Simulation summary

Calculations on a 2D form of GeSSe (lattice parameters set to SnSSe values) with BLYP+SOC yield a theoretical smallest direct gap of 0.727 eV.

Calculations on monoclinic SiSe2 [C2, #5] with PBE+D3 (remark: doubtful) yield a me* of 0.52 mₑ.

Calculations on orthorhombic SnSi3 (tin silicide) [Fmm2, #42] (shear strain of +1.8% between the [100] and [001] directions) with PET-MAD-S 1.6 (machine-learned potential) yield a strain energy per atom of 0.950 meV atom⁻¹ and a shearing stress of 0.652 GPa.

With PBE0, we obtain for trigonal Sn2TiSiO8 [P3m1, #156] a theoretical energy band gap of 5.62 eV.

With PET-OMAD-S (machine-learned potential), we obtain for orthorhombic Sc3Co2Si3 (scandium cobalt silicide) [Cmcm, #63] a volume per atom of 15.1 A^3/atom.

With WC, we obtain for Mn4HgPb [P-6m2] a net magnetic moment μ of 0.03 μB per atom.

With GGA-PBE, we obtain for tetragonal KHF2 (ε_[100] = +1.5%, uniaxial) a lattice constant c of 6.894 Å, a mass density of 2.264 g/cm3, an average distance from each atom to its closest neighbor of 1.564 Å, a minimum distance from H to its nearest neighbors of 1.153 Å, a longest H bond length in the first coordination shell of 1.153 Å and an avg. transverse strain εT of -0.429 %. In experiments on unstrained KHF2 (tetragonal, I4/mcm), a = 5.681, c = 6.824 Å and the density is 2.37 g/cm³ (298 K).

Calculations on Fe2P-type Pd2Si with GGA-PBE yield a theoretical energy band gap of 0.00 eV. Measurements on it find a band gap of 0 eV (a metal, no gap).

Calculations on K2NiF4-type ZrBa2O4 (ε_[110] = +3%, uniaxial) with GGA-PBE yield a length of lattice vector a of 4.272 Å, a lattice constant c of 13.47 Å, a mass density of 5.813 g/cm3, an average distance from each atom to its closest neighbor of 2.273 Å, a minimum distance from Zr to its nearest neighbors of 2.117 Å and a longest Zr bond length in the first coordination shell of 2.136 Å. Measurements on unstrained ZrBa2O4 (I4/mmm) find a = 4.205, c = 13.587 Å (diffraction).

Calculations on orthorhombic Pb2ZrTiO6 (lead zirconium titanium oxide) [Imm2, #44] with r²SCAN yield a length of lattice vector a of 5.754 Å, a b-axis lattice constant of 8.062 Å, a lattice constant c of 5.835 Å and a mass density of 7.969 g/cm3.

Calculations on tetragonal Pb2SnTiO6 (lead tin titanium oxide) [P4mm, #99] (P = 3 GPa) with GGA-PBEsol yield a theoretical energy band gap of 1.68 eV.

With PBE+D3, we obtain for tetragonal Cd2STe [P-4m2, #115] (remark: without LO-TO splitting) a highest-frequency Γ mode without LO–TO splitting of 234 1/cm.

Calculations on a sheet of Ge2SSe (+1% biaxial strain in its plane) with GGA-PBE yield a directionally averaged hole effective mass (harmonic mean) of 0.204 mₑ.

With GGA-PBE, we obtain for Ga2Al2SnO8 [C2/m] (+2% uniaxial strain along [001]) a directionally averaged hole effective mass (harmonic mean) of 2.753 mₑ, a strain energy per atom of 3.028 meV atom⁻¹ and a stress along the uniaxial loading direction (positive for tension) of 4.440 GPa.

With MS2, we obtain for monoclinic ZrGeSi2O8 [C2/m, #12] (P = 4 GPa) a volume per atom of 9.3 A^3/atom.

With r²SCAN, we obtain for orthorhombic Ca2Sr2As2O [Cmm2, #35] ((100) biaxial strain, ε = +1%) a longest Sr bond length in the first coordination shell of 2.780 Å and an out-of-plane strain ε⊥ for the (100) orientation of -0.558 %.

With MACE-MPA-0 (machine-learned potential), we obtain for hexagonal NbGaP (niobium gallium phosphide) [P-62m, #189] a modulus of rigidity (Hill average) of 24.99 GPa, a Young's modulus (Voigt–Reuss–Hill average) of 71.09 GPa, an elastic tensor component C11 of 224.6 GPa, an elastic tensor component C12 of 192.3 GPa, an elastic tensor component C13 of 98.69 GPa and an elastic tensor component C33 of 187.6 GPa.

Calculations on a 2D form of ScSbSe2Te (both in-plane lattice constants changed by +0.5%) with GGA-PBE yield a lowest zone-center optical phonon frequency (negative if imaginary) of 49.47 1/cm.

Calculations on orthorhombic Ga5P2Bi3 [Imm2, #44] with PET-OMAD-S (machine-learned potential) yield a lowest zone-center optical phonon frequency (negative if imaginary) of 28.19 1/cm.

Calculations on cubic perovskite SnMgO3 with CHGNet 0.3.0 (machine-learned potential) (remark: without LO-TO splitting) yield a highest-frequency Γ mode without LO–TO splitting of 722 1/cm.

With r²SCAN, we obtain for YGaN2 [P-4m2] a theoretical energy band gap of 0.82 eV.

Calculations on KYGa2Sb2 [Pmm2] (at 3 GPa) with GGA-PBE yield a volume per atom of 26.8 A^3/atom.

With CHGNet 0.3.0+D3(BJ) (machine-learned potential), we obtain for Mg2SSe [P3m1] a volume per atom of 24.0 A^3/atom.

With optB88-vdW, we obtain for CdI2-type HfSe2 ((0001) biaxial strain, ε = +3%) a lowest zone-center optical phonon frequency (negative if imaginary) of 85.96 1/cm.

Calculations on orthorhombic Ti-W compound TiW [Cmmm, #65] ((001) biaxial strain, ε = -2%) with GGA-PBEsol yield a lowest zone-center optical phonon frequency (negative if imaginary) of 152.6 1/cm.

With PW91, we obtain for wurtzite CdS [P63mc, #186] a theoretical smallest direct gap of 1.069 eV. When CdS (P63mc) is measured, the band gap is 2.58 eV (at 1.3 K).

Calculations on cubic CaSrTi2O6 (calcium strontium titanium oxide) [Fm-3m, #225] with rigid-ion Morse (force field) yield a volume per atom of 11.7 A^3/atom.

Calculations on Mn2Ir4HgGe [R-3m] with GGA-PBE yield a mass density of 15.91 g/cm3, an average distance from each atom to its closest neighbor of 2.585 Å, a length of lattice vector a of 4.382 Å, a lattice constant c of 21.69 Å and a mean radius of the first coordination shell around the iridium site of 2.815 Å.

With GGA-PBEsol, we obtain for cubic Ni-Mn compound Ni3Mn [Pm-3m, #221] (lattice parameters set to Be3Mn values) an average distance from each atom to its closest neighbor of 2.281 Å and an average of the 12 shortest interatomic distances from the Ni site of 2.281 Å.

Calculations on tetragonal Sr2TiRuO6 (strontium titanium ruthenium oxide) [P4/mmm, #123] ((100) biaxial strain, ε = +2.4%) with PET-OMat-S (machine-learned potential) yield a volume per atom of 12.7 A^3/atom.

With r2SCAN+rVV10, we obtain for trigonal ScGa3O6 (scandium gallium oxide) [P-3m1, #164] a me* of 0.32 mₑ.

With GGA-PBEsol, we obtain for rhombohedral LuAl3O6 (lutetium aluminum oxide) [R3, #146] a volume per atom of 9.5 A^3/atom.